{"formula": "rhombohedral Al3PtTi2", "sg": "No. 166", "xc": "SevenNet-0 (machine-learned potential)", "remark": "without LO-TO splitting", "ω_max(Γ) [cm^-1]": 484}
{"formula": "tetragonal Zn4In3Pd", "sg": "No. 123", "xc": "PET-OMAD-S (machine-learned potential)", "remark": "doubtful: it relaxed to a cell whose proportions differ from the given one's by over 8%; without LO-TO splitting", "ω_max(Γ) [cm^-1]": 168}
{"formula": "scheelite-type MoCaO4", "sg": "No. 88", "lab value": "highest zone-centre phonon 879 cm⁻¹ (spontaneous Raman)", "xc": "PBEsol", "remark": "without LO-TO splitting", "ω_max(Γ) [cm^-1]": 879}
{"formula": "trigonal Sn2GeS3Se3", "sg": "No. 156", "xc": "r²SCAN+D3(BJ)-ATM", "remark": "without LO-TO splitting", "ω_max(Γ) [cm^-1]": 344}
{"formula": "tetragonal Cu2MgS2Se", "sg": "No. 119", "xc": "PET-MAD-S 1.6 (machine-learned potential)", "remark": "without LO-TO splitting", "ω_max(Γ) [cm^-1]": 349}
{"formula": "orthorhombic Al4IrNi2Co", "sg": "No. 47", "xc": "SevenNet-l3i5 (machine-learned potential)", "remark": "without LO-TO splitting", "ω_max(Γ) [cm^-1]": 398}
{"formula": "monoclinic Ga2Cu2Se3S", "sg": "No. 5", "case": "at 4 GPa", "xc": "LDA", "remark": "without LO-TO splitting", "ω_max(Γ) [cm^-1]": 361}
{"formula": "tetragonal Na2RbBN2", "sg": "No. 139", "xc": "PET-MAD-S 1.6 (machine-learned potential)", "remark": "without LO-TO splitting", "ω_max(Γ) [cm^-1]": 1653}
{"formula": "B1 CdS", "case": "+0.5% biaxial strain in the (110) plane", "lab value": "CdS (F-43m): highest zone-centre phonon 246 cm⁻¹ (film, 4.1 nm, 100 K, in situ resonant Raman)", "xc": "PBEsol", "remark": "without LO-TO splitting", "ω_max(Γ) [cm^-1]": 144}
{"formula": "Ga2Al2PAs3", "sg": "Fmm2", "case": "-1.5% biaxial strain in the (001) plane", "xc": "r²SCAN+D4", "remark": "without LO-TO splitting", "ω_max(Γ) [cm^-1]": 430}
{"formula": "tetragonal RhCuMo2", "sg": "No. 123", "xc": "PET-MAD-S 1.6 (machine-learned potential)", "remark": "without LO-TO splitting", "ω_max(Γ) [cm^-1]": 224}
{"formula": "hexagonal FeGe", "sg": "P6/mmm", "case": "-1.2% uniaxial strain along [1-100]", "lab value": "unstrained FeGe (cubic B20, P213): highest zone-centre phonon 290 cm⁻¹ (single crystal, far-infrared reflectivity)", "xc": "PET-OMat-S (machine-learned potential)", "remark": "without LO-TO splitting", "ω_max(Γ) [cm^-1]": 317}
{"formula": "cubic ZnCa3", "sg": "No. 221", "xc": "r2SCAN", "remark": "without LO-TO splitting", "ω_max(Γ) [cm^-1]": 221}
{"formula": "trigonal TiHf2SSe5", "sg": "No. 156", "xc": "r²SCAN+D3(BJ)", "remark": "without LO-TO splitting", "ω_max(Γ) [cm^-1]": 317}
{"formula": "hexagonal BiNiPd", "sg": "No. 189", "xc": "HSE06", "remark": "without LO-TO splitting", "ω_max(Γ) [cm^-1]": 238}
{"formula": "monoclinic InNaRb2I4", "sg": "No. 10", "case": "+1.5% biaxial strain in the (100) plane, other dimensions held", "xc": "r2SCAN", "remark": "without LO-TO splitting", "ω_max(Γ) [cm^-1]": 107}
{"formula": "trigonal Cd4Li5", "sg": "No. 164", "xc": "MACE-MPA-0 (machine-learned potential)", "remark": "without LO-TO splitting", "ω_max(Γ) [cm^-1]": 320}
{"formula": "CoCrF6", "sg": "R-3", "case": "on the lattice of CoWF6", "xc": "r2SCAN", "remark": "doubtful: the run may have ended in a false, metastable or unconverged electronic or spin state; without LO-TO splitting", "ω_max(Γ) [cm^-1]": 712}
{"formula": "tetragonal Au5AgPt2", "sg": "No. 139", "case": "-3% uniaxial strain along [110]", "xc": "HSE06", "remark": "without LO-TO splitting", "ω_max(Γ) [cm^-1]": 170}
{"formula": "Mn3Si", "sg": "Fm-3m", "case": "-2.4% uniaxial strain along [001]", "xc": "PET-OMat-S (machine-learned potential)", "remark": "without LO-TO splitting", "ω_max(Γ) [cm^-1]": 362}
{"formula": "cubic ZrCaO3", "sg": "No. 221", "xc": "r2SCAN", "remark": "without LO-TO splitting", "ω_max(Γ) [cm^-1]": 609}
{"formula": "tetragonal AlAgSe2", "sg": "No. 115", "xc": "r2SCAN", "remark": "without LO-TO splitting", "ω_max(Γ) [cm^-1]": 395}
{"formula": "Mg3Zn3GeO8", "sg": "C2/m", "xc": "r²SCAN+D3(BJ)", "remark": "without LO-TO splitting", "ω_max(Γ) [cm^-1]": 623}
{"formula": "VO", "sg": "P4/nmm", "case": "+2.25% shear strain between [100] and [001]", "xc": "PBEsol", "remark": "without LO-TO splitting", "ω_max(Γ) [cm^-1]": 490}